crystal & symmetry & case & theory & remark & result & experiment \\
\hline
monoclinic In$_{2}$Ga$_{4}$PSb$_{4}$As & Pm & - & SevenNet-l3i5 (machine-learned potential) & - & longitudinal speed of sound in a polycrystal 3.599 km/s; transverse speed of sound in a polycrystal 1.947 km/s; elastic Debye temperature 210.4 K & - \\
monoclinic Sc$_{4}$AlInN$_{6}$ & C2 & - & GGA-PBE & - & mean distance from In to its 6 nearest neighbours 2.309 Å; mean distance from Al to its 6 nearest neighbours 2.167 Å & - \\
orthorhombic HfZr$_{2}$N$_{3}$(001) & Immm & 19.3 Å thin film & GGA-PBEsol & - & surface energy 2.83 J/m2 & - \\
monoclinic SnSi$_{2}$O$_{6}$ & C2 & - & GGA-PBE & - & formation energy -2.30 eV/atom & - \\
PtNiSi2 & Pm & neutral Pt vacancy (site 3 of 3), 24-atom cell, from the pure elements & r²SCAN & - & formation energy 2.13 eV & - \\
rhombohedral GeSb$_{2}$S$_{2}$Te$_{2}$ & R3m & neutral S-site vacancy (VS) (6-fold site), 28 atoms per supercell & rVV10 & - & theoretical gap between filled and empty levels 0.000 eV & - \\
bromellite (beryllium oxide) & - & (10$\bar{1}$0)-oriented surface, 11.7 Å thin film & GGA-PBEsol & - & mean distance to the nearest neighbour 1.598 Å; distance between the film's outermost nuclei 10.04 Å; shortest distance between two atoms 1.501 Å & - \\
monoclinic ordered Na$_{0.5}$Li$_{0.5}$O$_{2}$ & P2/m & - & PBE+D3(BJ) & - & density of states within about 0.2 eV of the Fermi level 0.910 states/eV per atom & - \\
orthorhombic In$_{3}$PSb$_{2}$(010) & Imm2 & 6.7 Å thin film & revTPSS & doubtful: it includes the strain energy of another functional's geometry & surface energy 0.43 J/m2 & - \\
orthorhombic Cs$_{2}$Pt$_{3}$S$_{2}$Se$_{2}$(110) & Fmm2 & 11.2 Å thin film & GGA-PBEsol & - & theoretical band gap 0.00 eV & - \\
orthorhombic Ta$_{2}$Mo & Fmmm & - & PET-MAD-S 1.6 (machine-learned potential) & - & formation energy -0.06 eV/atom & - \\
trigonal Ga$_{3}$PAsSb(11$\bar{2}$0) & P3m1 & 4.1 Å thin film & GGA-PBE & - & electron affinity 3.52 eV & - \\
orthorhombic CoNiGeSi(010) & Pmc2$_{1}$ & 11.6 Å thin film & GGA-PBEsol & - & mean distance to the nearest neighbour 2.262 Å; distance between the film's outermost nuclei 10.32 Å; shortest distance between two atoms 2.216 Å & - \\
trigonal ordered CuIn$_{0.25}$Ga$_{0.75}$O$_{2}$ & P$\bar{3}$m1 & - & SevenNet-0+D3(BJ) (machine-learned potential) & - & shear modulus (Hill average) 35.54 GPa; Young's modulus (Hill average) 98.41 GPa; elastic constant C11 175.3 GPa; elastic constant C12 84.35 GPa; elastic constant C13 108.7 GPa; elastic constant C33 446.7 GPa & - \\
monoclinic ordered Mg$_{0.25}$Cd$_{0.5}$Zn$_{0.25}$O & Pm & - & HSE06@PBE & - & theoretical widest gap near the Fermi level 1.991 eV; theoretical gap between filled and empty levels 1.991 eV & - \\
ilmenite-type LiTaO3 & R-3 & - & PBE0@PBE & - & theoretical band gap 6.97 eV & LiTaO3 (R3c): band gap = 4.8 eV (powder, UV-vis diffuse reflectance) \\
trigonal Ga$_{4}$N$_{3}$P & P3m1 & neutral Ga-site vacancy (VGa) (site 2 of 4), 32 atoms per supercell & GGA-PBE & - & density of states within about 0.4 eV of the Fermi level 0.102 states/eV per atom & - \\
cubic TiNbRu$_{2}$(110) & Fm$\bar{3}$m & 8.7 Å thin film & LDA & doubtful: it includes the strain energy of another functional's geometry & surface energy 2.53 J/m2 & - \\
monoclinic SrCaZnWO$_{6}$ & Pc & - & vdW-DF-C09 & - & theoretical band gap 3.08 eV & - \\
trigonal ordered In$_{0.25}$Ga$_{0.75}$S & P3m1 & neutral S-site vacancy (VS) (site 3 of 4), pure-element reservoirs, 32-atom supercell & PBE+D3(BJ) & - & formation energy 3.23 eV & - \\
monoclinic ordered In$_{0.25}$Ga$_{0.75}$As(010) & Cm & 4.1 Å thin film & GGA-PBEsol & - & ionization potential 5.49 eV & - \\
Ge3SiO8 & C2 & neutral O vacancy (site 1 of 4), 24-atom cell, from the pure elements & GGA-PBEsol & doubtful: it includes the strain energy of another functional's geometry & formation energy 3.15 eV & - \\
CSi7 & P-4m2 & B substituting for Si (site 2 of 4), 1 in 28 & PW91 & - & density of states within about 0.4 eV of the Fermi level 0.116 states/eV per atom & - \\
monoclinic ordered Ge$_{0.8}$Si$_{0.2}$ & C2/m & - & HSE06@PBE & - & theoretical band gap 0.78 eV & Ge0.8Si0.2 (diamond, random alloy, Fd-3m): band gap = 0.85 eV (300 K) \\